Simulation summary

1. ordered Sc0.25In0.25Al0.5N (No. 82), lead incorporated on the indium sublattice (PbIn), under -1% of biaxial strain in the (001) plane, 1 in 4: DFT-PBEsol substitution energy E_sub 2.31 eV
2. CoPtSi2 (Pmn21): DFT-PBEsol a-axis lattice constant 3.421 Å, unit cell dimension b 5.246 Å, lattice constant c 5.872 Å, crystal density 9.775 g/cm3, mean distance to the closest neighbouring atom 2.318 Å, separation of the closest pair of atoms 2.309 Å
3. demicheleite-(I) (bismuth sulfoiodide) (No. 62), (0 1 0) face, 6.3 Å film: MACE-MPA-0 (machine-learned potential) surface formation energy 0.33 J/m2
4. M'-type yttrium tantalate, (0 1 0) face, 5.5 Å film: HSE06@PBE theoretical E_g^dir 6.614 eV; vs experiment: bulk YTaO4 (C2/c): band gap 5.0 eV (transmittance)
5. cadmium (Cd) (No. 139), (1 0 1) face, 13.9 Å film: DFT-PBEsol work function φ 4.31 eV; vs experiment: Cd (P63/mmc): work function 4 eV (photoelectric)
6. Hf2 Se3 Te3 Zr1 (No. 156), tin incorporated on the hafnium sublattice (SnHf) (site 2 of 2), 1 in 8: DFT-r2SCAN DOS near E_F (about ±0.4 eV) 0.181 states/eV per atom
7. S2 Se2 Sn1 Zr1 (No. 10), nanosheet, 1 layer: PBE+rVV10L (remark: doubtful) DOS near E_F (about ±0.2 eV) 0.132 states/eV per atom
8. LiSrTiH6 (F-43m), Ni substituting for Li, 1 in 4: DFT-PBE (remark: doubtful: the moment doesn't fit the electron count, so bands are partly filled on this k-mesh) theoretical maximum bandgap in the neighbourhood of the Fermi energy 0.310 eV, theoretical energy gap between occupied and unoccupied states 0.000 eV
9. ordered Sn0.5Si0.5O2 (No. 4), neutral oxygen self-interstitial (O_i), 24-atom cell, from the pure elements: DFT-PBE formation energy 1.28 eV
10. ordered Sn0.75Ge0.25O2 (No. 3), gallium incorporated on the tin sublattice (GaSn) (site 1 of 3), 1 in 6: DFT-PBEsol a-axis lattice constant 4.580 Å, unit cell dimension b 5.656 Å, lattice constant c 5.125 Å, average bond length at the dopant site (6 nearest neighbors) 2.012 Å, ΔV/V (per-atom volumes) -1.741 %
11. Mn1 Nb1 P1 (No. 62), (0 1 0) face, 5.4 Å film: DFT (LDA) work function φ 4.23 eV
12. ordered Si2.25Ge0.75N4 (No. 1): DFT (LDA) a-axis lattice constant 5.684 Å, unit cell dimension b 7.847 Å, lattice constant c 7.866 Å
13. CaRbF3 (Pm-3m): PBE+D3 polycrystalline longitudinal sound velocity 5.307 km s⁻¹, shear sound speed (polycrystalline) 3.009 km s⁻¹, θ_D^el 378.2 K; vs experiment: longitudinal speed of sound 5.028 km/s (perovskite, 298 K, Hill average of measured single-crystal constants, ultrasonic pulse), transverse speed of sound 2.821 km/s (perovskite, 298 K, Hill average of measured single-crystal constants, ultrasonic pulse), Debye temperature 358.7 K (perovskite (cubic), 298 K, from elastic constants, from room-temperature elastic constants, Hill average, ultrasonic pulse)
14. In2PSb (P-4m2), neutral In-on-P antisite, 32-atom cell, from the pure elements: MACE-MPA-0 (machine-learned potential) formation energy 1.26 eV
15. Ag2 Cu1 In3 Ni6 (No. 187): DFT-r2SCAN theoretical E_gap 0.00 eV
16. WGeSi (C2/m), (100) surface, 12.0 Å film: DFT-PBEsol work function φ 4.56 eV
17. TaNbW2O8 (Cmmm), (010) surface, 3.5 Å film: DFT (LDA) DOS near E_F (about ±0.2 eV) 0.526 states/eV per atom
18. ordered Hf0.25Ti0.25Zr0.5O2 (No. 121), neutral hafnium self-interstitial (Hf_i), 24-atom cell: DFT-r2SCAN (remark: doubtful: a label or description may not fit the structure that was computed) greatest distance moved by any host atom 2.402 Å
19. C3 Hf2 Zr1 (No. 164), neutral carbon self-interstitial (C_i), 24-atom cell, from the pure elements: DFT-r2SCAN formation energy 4.25 eV
20. boron phosphide (BP), silicon incorporated on the boron sublattice (SiB) in a sheet, 1 in 16: optB86b-vdW (remark: doubtful) net spin magnetic moment per cell 1 μB
21. sodium iridate (Na2IrO3) (No. 12): DFT-r2SCAN DOS near E_F (about ±0.4 eV) 0.340 states/eV per atom, near-E_F spin polarization -65.79 %, largest on-site spin moment 0.451 μB; vs experiment: ordered moment 0.22 μB (for Ir, zigzag order, neutron diffraction)
22. ordered HfSnTe1.5S0.5Se2, nanosheet: DFT (LDA) (remark: doubtful: it includes the strain energy of another functional's geometry) mixing enthalpy ΔH_mix with respect to HfSnS2Se2 and HfSnTe2Se2 in the same 2D structure 3.978 meV per atom
23. Ba2 Hg3 Sr1 (No. 164): DFT-PBEsol DOS near E_F (about ±0.4 eV) 0.698 states/eV per atom, Drude plasma energy ħω_p averaged over directions 4.343 eV, Drude plasma frequency for light polarized in the basal plane 4.327 eV, free-carrier plasma energy in the c direction 4.376 eV, orientation-averaged ρλ product 16.35 10⁻¹⁶ Ω m², in-plane ρ_0 × λ (⊥ c) 16.43 10⁻¹⁶ Ω m²
24. Y3TaO7 (Cmcm): DFT-PBEsol ΔH_f -3.51 eV per atom